Computed values

Experiment gives Ba2FeMoO6 (Fm-3m) an ordered moment of 4.1 μB (for Fe, give or take 0.1, at 10 K, by neutron diffraction, on a powder). With WC, we obtain for double perovskite Ba2FeMoO6 a density of states within about 0.2 eV of the Fermi level of 0.208 states/eV per atom, a spin polarisation near the Fermi level of -100 % and a largest spin moment on one atom of 3.568 μB.
Calculations on MnFe2Pt3 (P4/mmm) with DFT (PBE) yield a density of states within about 0.2 eV of the Fermi level of 0.688 states/eV per atom, a spin polarisation near the Fermi level of -37.04 % and a largest spin moment on one atom of 3.687 μB.
Calculations on Sb2GaAs3 (I-4m2) with DFT (PBEsol) yield a density of states within about 0.2 eV of the Fermi level of 0.295 states/eV per atom.
Calculations on ZrTi5N4O6 (Cm) with DFT (PBEsol) yield a mean electron mass of 1.21 electron masses.
Calculations on Zr4CN3 (Pmmm) with DFT (PBEsol) yield a volume of 12.0 Å³ per atom.
With mBJ, we obtain for RuFe3Si4 (R3) (biaxial ε_∥ = +0.5%, (0001) plane) a calculated smallest direct gap of 0.370 eV.
With DFT (PBE), we obtain for Cr3Os5B2 (P4/mbm) an energy of formation of 0.03 eV per atom.
Calculations on a 2D sheet of ZrSnS4 (uniaxial ΔL/L_0 = +1% along the in-plane direction orthogonal to a shortest lattice vector) with HSE06 hybrid DFT yield an ionization potential of 7.23 eV.
With PET-OMAD-S (machine-learned potential), we obtain for BaCaAu2Si2 (Pmm2) (-4.5% strain along [001], no Poisson relaxation) an energy relative to the unstrained cell of 20.87 meV/atom and a uniaxial stress, positive in tension of -6.662 GPa.
Calculations on SrSnHf2O6 (Pmm2) with revTPSS (remark: doubtful: it includes the strain energy of another functional's geometry) yield an energy of formation of -2.97 eV per atom.
Calculations on ordered In0.625Al0.375N (C2/m) (ordering with C2/m symmetry, 50% of pairs unlike) with r2SCAN meta-GGA yield a lattice constant a of 10.95 Å, a lattice constant b of 6.292 Å, a lattice constant c of 5.431 Å, a density of 7.214 g/cm³, a mean distance to the nearest neighbour of 2.163 Å and a β of the conventional cell of 109.3 °.
Calculations on GeSc2Te4 (Cmme) with DFT (PBEsol) yield an energy of formation of -0.81 eV per atom.
With DFT-LDA, we obtain for BaCaZr2O6 (I-42m) (lattice parameters set to BaSrZr2O6 values) a calculated smallest direct gap of 3.552 eV.
With SCAN, we obtain for KAgTe (P4/nmm) (+1% uniaxial strain along [100]) a calculated band gap of 1.14 eV.
With r2SCAN meta-GGA, we obtain for RhCo3Ni4Al8 (P4/mmm) (shear strain of +2.25% between the [110] and [001] directions) a density of states within about 0.4 eV of the Fermi level of 0.498 states/eV per atom, an energy relative to the unstrained cell of 2.623 meV/atom and a shear stress of 3.183 GPa.
Experimentally, NbN (P-6m2) at ambient pressure has a volume of 10.44 Å³/atom (diffraction). With DFT (PBEsol), we obtain for WC-type NbN (at p = 6 GPa) a volume of 10.5 Å³ per atom.